Ba$_2$Sn$_3$O$_8$ (barium tin oxide) (space group C2/m, monoclinic) / SevenNet-l3i5 (machine-learned potential) / formation energy per atom: -2.07 eV/atom
Ta$_3$P$_5$ (tantalum phosphide) (space group Cmcm, orthorhombic), under biaxial strain of -1.5% in the (010) plane / PET-MAD-S 1.6 (machine-learned potential) / lowest q = 0 optical phonon frequency ν$_{opt}$ (minus sign if imaginary): 33.62 cm^-1
Zn$_2$SO (space group Pmc2$_1$, orthorhombic) / r2SCAN / lattice thermal conductivity at 300 K, averaged over x, y and z: 18.39 W/mK / isotropic average of the lattice thermal conductivity tensor at 300 K in the absence of isotopic disorder: 19.10 W/mK
Cs$_2$NaGaF$_6$ (cesium sodium gallium fluoride) (space group Fm$\bar{3}$m, cubic) / vdW-DF-cx / mean atomic volume: 16.2 Å³/atom
Zn$_2$Cd$_2$SeS$_2$Te (space group Cm, monoclinic) / r2SCAN / mean atomic volume: 25.4 Å³/atom
HfSn$_2$S$_3$Se$_3$ (space group P3m1, trigonal) / HSE06+D3(BJ) / mean atomic volume: 22.9 Å³/atom
InGa$_2$Al$_2$As$_5$ (indium gallium aluminum arsenide) (space group Cm, monoclinic) / PBEsol (remark: doubtful) / direction-averaged optical dielectric constant: 12.20 / orientationally averaged refractive index in the long-wavelength limit: 3.492
SnSi$_3$ (tin silicide) (space group P$\bar{4}$m2, tetragonal), under 1 GPa pressure / r2SCAN / mean atomic volume: 23.1 Å³/atom
CoNi2Ga (space group P4/mmm) / MACE-MPA-0 (machine-learned potential) / mean atomic volume: 11.5 Å³/atom
BaMn2Bi2 (space group I4/mmm), at 1 GPa / MACE-MPA-0 (machine-learned potential) / lowest q = 0 optical phonon frequency ν$_{opt}$ (minus sign if imaginary): 44.49 cm^-1
MgZr3Zn2NiAl2 (space group Amm2) / PBEsol / mean atomic volume: 16.9 Å³/atom
BN (space group P$\bar{6}$m2, hexagonal) / rev-vdW-DF2 / calculated lowest direct bandgap: 4.402 eV [expt.: BN (hexagonal layered, P63/mmc): smallest direct gap 6.36 eV (film, 300 K, photocurrent excitation spectroscopy)]